Calculated properties

Experimentally, unstrained PbSnO3 (Fd-3m) has a band gap of 2.8 eV (powder, UV-vis diffuse reflectance). cubic perovskite PbSnO$_3$ (in the CaSnO$_3$ lattice) was studied in HSE06@PBE, where its theoretical band gap equals 3.42 eV. ZnFeSe2 (space group P-4m2) was studied in DFT-PBE (remark: not the ground state), where its theoretical band gap equals 0.00 eV. Within DFT-PBEsol, Au$_2$AgSn$_3$ (space group R$\bar{3}$c, #167) (in the Au$_2$CuSn$_3$ lattice) is found to have a theoretical band gap of 0.00 eV. Sc2TaNbO8 (space group P2) (+2.4% uniaxial strain along [100]) was studied in DFT-PBE, where its theoretical band gap equals 3.70 eV. Within WC, YPtMg (space group P-62m) is found to have a theoretical band gap of 0.00 eV. Experiment gives unstrained Te (hexagonal, P3121) a band gap of 0.33 eV. trigonal Te (under biaxial strain of -1.5% in the (10$\bar{1}$0) plane) was studied in GW (G0W0 from PBE), where its theoretical band gap equals 0.46 eV. In experiments on SnS2 (P-3m1), the band gap is 2.3 eV (hexagonal). Within PBE0@PBE, 2H-SnS2 (space group P-3m1) is found to have a theoretical band gap of 2.73 eV. Measurements on LaScO3 (Pnma) find a band gap of 6.0 eV (onset of optical conductivity). orthorhombic LaScO3 (space group Pnma) was studied in DFT-HSE06, where its theoretical band gap equals 5.83 eV. TiNbRu$_2$ (space group P4/mmm, #123) ([110]–[001] shear strain: +3.6%) was studied in revTPSS, where its theoretical band gap equals 0.00 eV. SnSiO4 (space group I41md) was studied in vdW-DF2, where its theoretical band gap equals 2.37 eV. GeBiSb$_3$Te$_7$ (space group P3m1, #156) was studied in HSE06@PBE (remark: doubtful: the step to a band edge, which was taken from another method's bands, may not hold here), where its theoretical band gap equals 0.34 eV. Zr$_3$Si$_3$N$_8$ (space group R3, #146) was studied in HSE06@PBE, where its theoretical band gap equals 3.79 eV.